Simulation summary

When Al2Ga2ScN5 in P-1 is calculated with PET-OMat-S+D3(BJ) (machine-learned potential), the formation energy per atom is -1.02 eV per atom.
When Mn2Ca2N in P4/mmm ((001) biaxial strain, ε_∥ = +1%, ε_⊥ = 0) is calculated with r2SCAN+rVV10 (remark: doubtful: differences from other cells or methods may come from unequal k-meshes, smearings or other settings), the highest spin moment of any atom is 4.192 Bohr magnetons.
When a 2D sheet of H2ZnO2 (in-plane ε_xx = ε_yy = +2%) is calculated with HSE06, the computed bandgap energy is 3.96 eV.
When WSSe (alloy, P63/mmc) is measured, the optical gap is 1.77 eV (1 layer, micro-photoluminescence peak). When WSSe in P-6m2 (+1.5% biaxial strain in the (0001) plane) is calculated with PBE, the computed E_g^dir is 1.369 eV.
When TiWRe2Te8 in Pm is calculated with r2SCAN+rVV10, the computed bandgap energy is 0.00 eV.
Experiment gives unstrained MoS2 (2H, P63/mmc) a hole mass of 0.8 m_e (in the basal plane, 20 K, ARPES). When 3R-MoS2 (+2.4% [11-20] uniaxial strain, lateral dimensions fixed) is calculated with PBE+D3(BJ), the m_h* (harmonic average over directions) is 0.649 m₀, the E(ε) − E(0) is 6.365 meV/atom and the σ_uniaxial (tensile > 0) is 5.096 GPa.
When Sb2POCl in P4/nmm is calculated with PBEsol, the a-axis lattice constant is 3.874 Å, the lattice constant c is 13.58 Å, the crystal density is 5.312 g/cc and the avg. NN distance r_NN is 2.546 Å.
When SnTaBa2O6 in P4/mmm (+3.6% biaxial strain parallel to (001)) is calculated with PBEsol (remark: doubtful), the E(ε) − E(0) is 34.57 meV/atom.
We ran EAM (force field) on Ag2CuCo in P4/mmm and found that its lowest zone-center optical phonon frequency (negative if imaginary) is 92.30 cm^-1.
When CoSc3C4 (Immm) is measured, a = 3.395, b = 4.375, c = 11.997 Å (high-temperature orthorhombic, single crystal, 300 K, single-crystal X-ray diffraction, on the paper's own axes). We ran PBEsol on CoSc3C4 in Immm and found that its a-axis lattice constant is 3.399 Å, its b is 4.288 Å, its lattice constant c is 11.82 Å, its crystal density is 4.663 g/cc and its avg. NN distance r_NN is 1.860 Å.
We ran PET-OMat-S (machine-learned potential) on a sheet of Sn2GeSe6 (+6% biaxial strain in its plane) (remark: without LO-TO splitting) and found that its highest optical phonon frequency at Γ is 233 cm^-1.
We ran optB86b-vdW on PdNiMn2 in Pmmm (with the lattice vectors of Mn2PtPd) and found that its magnetic moment per atom is 0.00 Bohr magnetons per atom.
When CsAg3Co4F12 in Amm2 is calculated with PBE+U, the a-axis lattice constant is 8.173 Å, the b is 8.191 Å and the lattice constant c is 8.229 Å.
When AuCsSe in Cmcm (+1.5% biaxial strain parallel to (001)) is calculated with r²SCAN, the effective mass of electrons is 0.38 m₀.
When Ti2CAl in R-3m (at a pressure of 2 GPa) is calculated with PET-OMat-S (machine-learned potential), the mean atomic volume is 13.9 A^3/atom.
We ran HSE06 on VGaTe4 in P2/m (uniaxial strain ε = -1.5% along [001]) and found that its highest spin moment of any atom is 1.885 Bohr magnetons.
We ran CHGNet 0.3.0 (machine-learned potential) on Hf3NbS8 in Pm-3m (at 4.5 GPa) and found that its mean atomic volume is 19.1 A^3/atom.
We ran PBEsol on Sb2S2Te in I4/mmm (at a pressure of 4 GPa) and found that its lowest zone-center optical phonon frequency (negative if imaginary) is -43.07 cm^-1.
When hexagonal CdS is calculated with PBEsol, the lowest zone-center optical phonon frequency (negative if imaginary) is 44.11 cm^-1.
When Hf3TiN4 in Pmm2 (-1.5% uniaxial strain along [001]) is calculated with r²SCAN, the a-axis lattice constant is 3.106 Å, the b is 5.364 Å, the lattice constant c is 5.268 Å, the crystal density is 12.10 g/cc, the avg. NN distance r_NN is 2.203 Å and the shortest bond length from Ti to its first coordination sphere is 2.190 Å.
Experiment gives unstrained MgTe (P63mc) a volume of 33.00 Å³/atom (diffraction). When rock-salt MgTe (uniaxial strain ε = -1% along [111]) is calculated with PET-OMAD-S+D3(BJ) (machine-learned potential), the mean atomic volume is 24.4 A^3/atom.
When AlCu2ScO4 in P-3m1 is calculated with GW (G₀W₀@PBE), the computed bandgap energy is 3.00 eV.
When TiHfSi2 in Pmc2_1 (uniaxial strain ε = -1% along [010]) is calculated with PBEsol, the mean atomic volume is 15.7 A^3/atom.
We ran TPSS on h-BN (-0.5% biaxial strain parallel to (0001)) and found that its effective mass of electrons is 0.52 m₀.
We ran MACE-MPA-0 (machine-learned potential) on ZrAl2SrO6 in P4/mmm and found that its bulk elastic modulus is 182 GPa.
When RhZr2 in I4/mcm is calculated with LDA, the DOS near E_F (about ±0.2 eV) is 1.381 states/eV per atom.
When TaC (Fm-3m) is measured, the volume is 11.04 Å³/atom (diffraction). We ran optB86b-vdW on rock-salt TaC and found that its mean atomic volume is 11.1 A^3/atom.
When AsNbO4 in Cmcm is calculated with WC (remark: doubtful: it includes the strain energy of another functional's geometry), the formation energy per atom is -1.95 eV per atom.
When MoP (P-6m2) is measured, the highest zone-centre phonon is 409 cm⁻¹ (single crystal, Raman at room temperature). We ran PBEsol on WC-type MoP (remark: without LO-TO splitting) and found that its highest optical phonon frequency at Γ is 413 cm^-1.
We ran MACE-MPA-0 (machine-learned potential) on ZrMoSiN in R3m and found that its bulk elastic modulus is 95 GPa.
When Al3Ga3NSb5 in Pmm2 is calculated with LDA, the DOS near E_F (about ±0.4 eV) is 0.139 states/eV per atom.
When Al4CuMgO8 in F-43m is calculated with PBEsol, the highest spin moment of any atom is 0.598 Bohr magnetons.